Simulation summary

Co₂P₂O₇ in P2₁/c, no. 14; r2SCAN+U; largest atomic magnetic moment: 2.62 μ_B; μ_0M_s: 0.00 T; energy advantage of parallel spin alignment over the best alternative arrangement: -3 meV per magnetic atom
chromium carbide (Cr₂₃C₆) in Fm3̄m, no. 225; r²SCAN (remark: the magnetic order is undecided); largest atomic magnetic moment: 2.40 μ_B; μ_0M_s: 0.06 T; absolute DOS spin polarization at E_F: 7 %
cobalt aluminum silicide (Co₅Al₄Si) in P4/mmm, no. 123; r²SCAN (remark: the magnetic order is undecided); largest atomic magnetic moment: 0.73 μ_B; μ_0M_s: 0.18 T; absolute DOS spin polarization at E_F: 60 %; energy advantage of parallel spin alignment over the best alternative arrangement: 1 meV per magnetic atom
scandium titanium germanide (Sc₂Ti₃Ge₄) in P2₁/c, no. 14; r²SCAN; largest atomic magnetic moment: 0.50 μ_B; μ_0M_s: 0.12 T; absolute DOS spin polarization at E_F: 1 %; energy advantage of parallel spin alignment over the best alternative arrangement: 5 meV per magnetic atom
CoMn2O4 in I41/amd; HSE06; largest atomic magnetic moment: 3.30 μ_B; μ_0M_s: 0.00 T; energy advantage of parallel spin alignment over the best alternative arrangement: -63 meV per magnetic atom; vs measured: CoMn2O4 (spinel): saturation moment per atom = 0.014 μB (4 K)
promethium mercury sulfide (Pm₄HgS₂) in P6₃/mmc, no. 194; r2SCAN+rVV10 (remark: 4f moments left out; the magnetic order is undecided); largest atomic magnetic moment: 0.12 μ_B; μ_0M_s: 0.07 T; absolute DOS spin polarization at E_F: 25 %
Ba₂AgTeO₆ in I4/m, no. 87; r²SCAN; largest atomic magnetic moment: 0.41 μ_B; μ_0M_s: 0.00 T; energy advantage of parallel spin alignment over the best alternative arrangement: -11 meV per magnetic atom
calcium manganese oxide (CaMn₂O₄) in Pbcm, no. 57; r2SCAN+U; largest atomic magnetic moment: 3.30 μ_B; μ_0M_s: 0.00 T; energy advantage of parallel spin alignment over the best alternative arrangement: -33 meV per magnetic atom; vs measured: ordered moment = 3.6 μB (orthorhombic, for Mn, 4.2 K)
Na2CuFeO4 in P2/m; HSE06 (remark: the magnetic order is undecided); largest atomic magnetic moment: 4.05 μ_B; μ_0M_s: 0.00 T; energy advantage of parallel spin alignment over the best alternative arrangement: -1 meV per magnetic atom
perovskite CaMoO₃; r2SCAN+U; largest atomic magnetic moment: 1.02 μ_B; μ_0M_s: 0.00 T; energy advantage of parallel spin alignment over the best alternative arrangement: -62 meV per magnetic atom
hafnium chromium antimonide (Hf₅CrSb₂) in I4/mcm, no. 140; r²SCAN; largest atomic magnetic moment: 2.36 μ_B; μ_0M_s: 0.00 T; absolute DOS spin polarization at E_F: 0.00 %; energy advantage of parallel spin alignment over the best alternative arrangement: -43 meV per magnetic atom
Ti₄TaAl₃ intermetallic in P4/mmm, no. 123; r²SCAN (remark: the magnetic order is undecided); largest atomic magnetic moment: 0.24 μ_B; μ_0M_s: 0.00 T; absolute DOS spin polarization at E_F: 0.00 %; energy advantage of parallel spin alignment over the best alternative arrangement: -1 meV per magnetic atom
GdCo₅ intermetallic in P6/mmm, no. 191; r²SCAN; largest atomic magnetic moment: 7.30 μ_B; μ_0M_s: 0.10 T; absolute DOS spin polarization at E_F: 80 %; energy advantage of parallel spin alignment over the best alternative arrangement: -63 meV per magnetic atom; vs measured: saturation magnetisation = 0.363 T (CaCu5 type)
MnTeO₄ in P2/c, no. 13; r2SCAN+U; largest atomic magnetic moment: 4.17 μ_B; μ_0M_s: 0.00 T; energy advantage of parallel spin alignment over the best alternative arrangement: -25.9 meV per magnetic atom
chromium boride (Cr₂B₃) in Cmcm, no. 63; r²SCAN; largest atomic magnetic moment: 1.70 μ_B; μ_0M_s: 0.00 T; absolute DOS spin polarization at E_F: 0.00 %
Cs3P2 in C2/c; HSEsol; largest atomic magnetic moment: 0.14 μ_B; μ_0M_s: 0.06 T
beta-CsCoO₂; r2SCAN+U; largest atomic magnetic moment: 2.70 μ_B; μ_0M_s: 0.00 T; energy advantage of parallel spin alignment over the best alternative arrangement: -208 meV per magnetic atom; vs measured: ordered moment = 2.628 μB (for Co, 300 K, neutron powder diffraction)
praseodymium nickel arsenide (PrNi₄As₂) in P4₂/mnm, no. 136; r²SCAN (remark: 4f moments left out; the magnetic order is undecided); largest atomic magnetic moment: 0.09 μ_B; μ_0M_s: 0.04 T; absolute DOS spin polarization at E_F: 4 %; energy advantage of parallel spin alignment over the best alternative arrangement: 0.0 meV per magnetic atom
CaNiSi₂O₆ in C2/c, no. 15; r²SCAN; largest atomic magnetic moment: 1.69 μ_B; μ_0M_s: 0.00 T; energy advantage of parallel spin alignment over the best alternative arrangement: -3 meV per magnetic atom
barium manganese oxide (Ba₃Mn₂O₈) in R3̄m, no. 166; r2SCAN+U; largest atomic magnetic moment: 1.53 μ_B; μ_0M_s: 0.00 T; energy advantage of parallel spin alignment over the best alternative arrangement: -2 meV per magnetic atom
CuNiS2 in Cmc21; r²SCAN; largest atomic magnetic moment: 0.46 μ_B; μ_0M_s: 0.00 T; absolute DOS spin polarization at E_F: 0.00 %; energy advantage of parallel spin alignment over the best alternative arrangement: -13 meV per magnetic atom
titanium germanide (Ti₃Ge₂) in P4/mbm, no. 127; r²SCAN (remark: the magnetic order is undecided); largest atomic magnetic moment: 0.37 μ_B; μ_0M_s: 0.00 T; absolute DOS spin polarization at E_F: 0.00 %; energy advantage of parallel spin alignment over the best alternative arrangement: -3 meV per magnetic atom
rubidium copper vanadium oxide (RbCu₅V₃O₁₃) in P1̄, no. 2; r2SCAN+U (remark: the magnetic order is undecided); largest atomic magnetic moment: 0.72 μ_B; μ_0M_s: 0.00 T; energy advantage of parallel spin alignment over the best alternative arrangement: -8 meV per magnetic atom
Sc₃MgCd₄ intermetallic in P4/mmm, no. 123; r²SCAN (remark: the magnetic order is undecided); largest atomic magnetic moment: 0.21 μ_B; μ_0M_s: 0.00 T; absolute DOS spin polarization at E_F: 0.00 %; energy advantage of parallel spin alignment over the best alternative arrangement: -3 meV per magnetic atom
MnFe6Ga6 in Immm; GGA-PBEsol; largest atomic magnetic moment: 3.48 μ_B; μ_0M_s: 1.00 T; absolute DOS spin polarization at E_F: 50 %; energy advantage of parallel spin alignment over the best alternative arrangement: 54 meV per magnetic atom
VSCl in I4̄m2, no. 119; r²SCAN; largest atomic magnetic moment: 1.73 μ_B; μ_0M_s: 0.38 T; energy advantage of parallel spin alignment over the best alternative arrangement: 28 meV per magnetic atom
NiV₂Te₂O₁₀ in P1̄, no. 2; r²SCAN; largest atomic magnetic moment: 1.62 μ_B; μ_0M_s: 0.00 T; energy advantage of parallel spin alignment over the best alternative arrangement: -5 meV per magnetic atom
manganese nickel arsenide (MnNiAs) in P6̄2m, no. 189; r²SCAN; largest atomic magnetic moment: 3.79 μ_B; μ_0M_s: 0.00 T; absolute DOS spin polarization at E_F: 0.00 %; energy advantage of parallel spin alignment over the best alternative arrangement: -24 meV per magnetic atom
neodymium nitride (Nd₂N) in R3̄m, no. 166; r²SCAN (remark: 4f moments left out); largest atomic magnetic moment: 0.07 μ_B; μ_0M_s: 0.11 T; absolute DOS spin polarization at E_F: 15 %
zirconium indium hydride (Zr₃InH₂) in Ama2, no. 40; r²SCAN; largest atomic magnetic moment: 0.15 μ_B; μ_0M_s: 0.18 T; absolute DOS spin polarization at E_F: 10 %
alpha-TiO in C2/m, no. 12; r²SCAN (remark: the magnetic order is undecided); largest atomic magnetic moment: 0.23 μ_B; μ_0M_s: 0.00 T; absolute DOS spin polarization at E_F: 0.00 %; energy advantage of parallel spin alignment over the best alternative arrangement: -3 meV per magnetic atom
zinc chromium oxide (Zn₃Cr₃O₈) in R3̄m, no. 166; r²SCAN; largest atomic magnetic moment: 2.23 μ_B; μ_0M_s: 0.64 T; absolute DOS spin polarization at E_F: 100 %; energy advantage of parallel spin alignment over the best alternative arrangement: 11 meV per magnetic atom